Simulation summary

With DFT-LDA, we obtain for CrFeGe2 in Fm-3m, cubic an enthalpy of formation of 0.04 eV per atom.
With RPA@PBEsol, we obtain for RhPt2 in I4/mmm, tetragonal (remark: doubtful: it includes the strain energy of another functional's geometry) an enthalpy of formation of -0.02 eV per atom.
With PET-MAD-S 1.6 (machine-learned potential), we obtain for BaCa2Zn2CdIn in R-3m (2 + 2 superlattice) an enthalpy of formation of -0.33 eV per atom.
Calculations on PtPdSi in P4/nmm with SCAN (remark: doubtful: it includes the strain energy of another functional's geometry) yield an enthalpy of formation of -0.75 eV per atom.
Calculations on LaAg2AlPb in I4mm, tetragonal (1 + 1 superlattice) with r2SCAN meta-GGA yield an enthalpy of formation of -0.38 eV per atom.
With TPSS, we obtain for BaSrHgSn in P4/mmm, tetragonal (1 + 1 superlattice) (remark: doubtful: it includes the strain energy of another functional's geometry) an enthalpy of formation of -0.64 eV per atom.
Calculations on Ni2Pd2Si in Cmm2, orthorhombic (2 + 2 superlattice) with WC (remark: doubtful: it includes the strain energy of another functional's geometry) yield an enthalpy of formation of -0.30 eV per atom.
Experimentally, MoB (I41/amd) has a formation enthalpy of -103.9 kJ/mol (powder, 298 K). Calculations on tetragonal molybdenum monoboride with r2SCAN meta-GGA yield an enthalpy of formation of -0.53 eV per atom.
Calculations on BaPbZn2Sb2F2 in P21/m, monoclinic (2 + 2 superlattice) with r2SCAN meta-GGA yield an enthalpy of formation of -1.48 eV per atom.
With DFT (PBEsol), we obtain for LaNiCu2 in R3m, rhombohedral an enthalpy of formation of -0.18 eV per atom.
Calculations on TaWRh4Ni2 in Amm2, orthorhombic (3 + 3 superlattice) with DFT (PBEsol) yield an enthalpy of formation of -0.38 eV per atom.
Calculations on chalcopyrite-type CuPN2 with rSCAN (remark: doubtful: it includes the strain energy of another functional's geometry) yield an enthalpy of formation of -0.23 eV per atom.
Calculations on Mn2Rh2Co2AlGa in P-4m2, tetragonal (2 + 2 superlattice) with DFT (PBEsol) yield an enthalpy of formation of -0.40 eV per atom.
With DFT (PBEsol), we obtain for V6GaIr in Pm-3, cubic (1 + 1 superlattice) an enthalpy of formation of -0.37 eV per atom.
With HSE06 hybrid DFT, we obtain for BaSrCaMgCd2Sb2As2 in Cm, monoclinic (2 + 2 superlattice) an enthalpy of formation of -0.89 eV per atom.
With PET-OMat-S (machine-learned potential), we obtain for La2VWN4 in Pmmm, orthorhombic (3 + 3 superlattice) an enthalpy of formation of -1.15 eV per atom.
With DFT (PBEsol), we obtain for BaAu2AlGa in P21/m (2 + 2 superlattice) an enthalpy of formation of -0.61 eV per atom.
Calculations on HfZrNb2 in Cmm2, orthorhombic with r2SCAN meta-GGA yield an enthalpy of formation of 0.10 eV per atom.
With DFT (PBEsol), we obtain for KNaIn2As2 in P21/m (2 + 2 superlattice) an enthalpy of formation of -0.36 eV per atom.
With r2SCAN meta-GGA, we obtain for ZnSiAsP in I212121 (1 + 1 superlattice) an enthalpy of formation of -0.33 eV per atom.
Calculations on YbPtSb in F-43m with HSE06 hybrid DFT yield an enthalpy of formation of -0.95 eV per atom.
Calculations on Pt2Cu3Au3 in P2/c (2 + 2 superlattice) with OFR2 (remark: doubtful: it includes the strain energy of another functional's geometry) yield an enthalpy of formation of -0.05 eV per atom.
With MACE-MPA-0 (machine-learned potential), we obtain for Au2MnRhS4 in P2/c, monoclinic (2 + 2 superlattice) an enthalpy of formation of -0.33 eV per atom.
With DFT (PBEsol), we obtain for Cr2Ru3Rh3Zn4 in Pmmm, orthorhombic (1 + 1 superlattice) an enthalpy of formation of -0.09 eV per atom.